Experimentally, unstrained GeO2 (rutile-type, P42/mnm) has a highest zone-centre phonon of 873 cm⁻¹ (300 K, micro-Raman spectroscopy).
Task: estimate the DFT-PBEsol result for rutile GeO₂ (+3% [001]/[100] shear strain) (remark: without LO-TO splitting).
Answer: highest Γ-point phonon frequency 818 cm^-1